Computed values

Cd<sub>5</sub>SeTe<sub>4</sub> in R3m, No. 160 was studied in r²SCAN+rVV10, where its electron effective mass equals 0.10 m_e.
Within PBEsol, BaNa<sub>2</sub>S<sub>2</sub> in P-3m1, No. 164 is found to have a volume of 27 A^3/atom.
ErNd<sub>2</sub>Ni<sub>3</sub>Ga<sub>8</sub> in Immm, No. 71 was studied in PBE, where its unit-cell edge length a equals 4.242 Å, its cell length b equals 9.685 Å and its cell length c equals 12.19 Å.
Li<sub>3</sub>Ga in Fm-3m, No. 225 was studied in PW91, where its mean density of states in a window of roughly ±0.2 eV centred on E<sub>F</sub> equals 0.400 states/eV per atom.
Within PBEsol, omeiite (OsAs<sub>2</sub>) ((010) biaxial strain, ε = +1%) is found to have an electron effective mass of 0.30 m_e.
Within PBEsol, AlN in F-43m is found to have a volume of 10 A^3/atom. As measured, AlN (P63mc) has a volume of 10.43 Å³/atom (diffraction).
Within RPBE, ZrTaSiGe in Pm is found to have a ΔE<sub>f</sub> of -0.5 eV atom⁻¹.
Within MS2, FeS in P63/mmc is found to have a mean density of states in a window of roughly ±0.2 eV centred on E<sub>F</sub> of 0.595 states/eV per atom and a mean carrier speed at the Fermi energy of 2.280 10⁵ m/s.